Simulation summary

orthorhombic Rh2CeSi [#63], (1 5 0) facet | r2SCAN | specific surface energy: 1.50 J/m2
MgVO3 [Cmcm] | r2SCAN | max. atomic moment: 0.71 μB | Js: 0.00 T | energy change from FM to the most stable non-FM ordering: -1 meV per magnetic atom
B-Ta2O5 [C2/c], no spin | r2SCAN | atomic volume: 12.0 A^3/atom; vs measured: Ta2O5 (Pmmm): volume = 12.73 Å³/atom (diffraction)
Ge2SeS [Pmc21] | HSE06 | calculated Eg: 1.60 eV; vs measured: Ge2SeS (alloy, Pnma): band gap = 1.38 eV (polarised absorption and photoreflectance)
rhombohedral GeSb3Te6 [#146], (11-26) facet | r2SCAN+rVV10 | specific surface energy: 0.26 J/m2
FeSi-type OsSi [P213] | r2SCAN | E_f: -0.37 eV atom⁻¹; vs measured: formation enthalpy = -65.2 kJ/mol (298 K)
hexagonal TaLiO2 [#194], (0001) facet | r2SCAN | E_vac − E_VBM: 1.60 eV
monoclinic Al2Si2O7 [#15] | HSE06 | E_f: -3.02 eV atom⁻¹; vs measured: Al2Si2O7 (metakaolinite): formation enthalpy = -3341 kJ/mol (298 K)
orthorhombic CuHf2Si4 [#63], (1 7 0) facet | r2SCAN+rVV10 | vacuum work function: 4.47 eV
cubic AlRuCo2 [#225], (3 1 1) facet | r2SCAN | vacuum work function: 4.31 eV
trigonal Ga2Ti4CN [#164] | r2SCAN, with independent particles | Im(ñ) of the film at 365 nm: 2.39 | film n at 365 nm: 2.54
CuBeGaSe3 [Cm] | r2SCAN | bulk modulus B0: 72 GPa
ZnCN2 [I-42d] | r2SCAN | bulk modulus B0: 79 GPa
monoclinic Sn2Ba3P4 [#14] | r2SCAN+rVV10 | theoretical density: 4.63 g/cc | decomposition energy ΔEd (compound minus competing phases): -35 meV per atom | E_coh per atom: 4.05 eV atom⁻¹
orthorhombic Al2RuTc2B2 [#65] | r2SCAN | atomic volume: 11.3 A^3/atom
LiV4O10 [Pmn21] | r2SCAN+U | shear modulus μ: 28 GPa | E-modulus: 72 GPa